- HfZrTi2Se8 (space group C2/m), sheet, 2 layers: MS-PBEl electron affinity 5.2 eV
- SrCuSeF (space group P4/nmm, tetragonal): HSE cell volume per atom 18 Å³ per atom; vs observed: volume = 18.25 Å³/atom (diffraction)
- Sr2Cd2P3 (space group C2/m, monoclinic): GGA-PBEsol E_form -0.7 eV/atom
- ZnInF5 (space group C2/c, monoclinic), neutral He interstitial defect (He_{i}), 28-atom cell, from the pure elements: GGA-PBEsol E_form 0.4 eV
- ordered Ta0.8Nb0.2Mo (space group P4/mmm, tetragonal): MACE-MPA-0 (machine-learned potential) K_0 268 GPa
- Ag2RhAu (space group Cmmm): r²SCAN K_0 141 GPa
- Al2B3P4As (space group R3m), (11-20) surface, 3.5 Å film: r2SCAN+D4 electron affinity 4.4 eV
- B1 ZnO, Ca incorporated on the Zn sublattice (Ca_{Zn}), 12.5% Ca: HSE calculated largest energy gap near the Fermi level 2.677 eV, calculated highest occupied to lowest unoccupied eigenvalue gap 2.677 eV; vs observed: undoped ZnO (P63mc): band gap = 3.34 eV
- GdOs2Si2 (space group I4/mmm): HSEsol DOS within ~0.4 eV of E_F 0.378 states/eV per atom, electron spin polarization in an energy window around E_F -3.63 %, maximum spin magnetic moment on a single atom 7.139 μ_B
- CsRbH2Cl4 (space group I422, tetragonal): vdW-DF-cx cell volume per atom 28 Å³ per atom
- HgGa2Se2(010) slab (space group C2/m, monoclinic), 9.3 Å film: GGA-PBEsol specific surface energy 0.5 J/m2
- InGa3N2As2 (space group R3m, rhombohedral): DFT-LDA calculated VBM–CBM gap 0.0 eV
- Pt2Ni3B2 (space group C2/m, monoclinic), neutral Ni vacancy defect (Vac_{Ni}) (4-fold site), 35-atom cell: GGA-PBEsol DOS within ~0.4 eV of E_F 0.595 states/eV per atom
- Rb4Hg2O (space group C2/m, monoclinic): r2SCAN+D3(BJ)-ATM cell volume per atom 38 Å³ per atom
- TaRu3Co2Al4(010) slab (space group Amm2, orthorhombic), 8.4 Å film: BEEF-vdW total magnetic moment per atom 0.0 Bohr magnetons per atom
- Sr6PtBi2(10-10) slab (space group P-62m, hexagonal), 22.9 Å film: optPBE-vdW (remark: doubtful: it includes the strain energy of another functional's geometry) specific surface energy 0.5 J/m2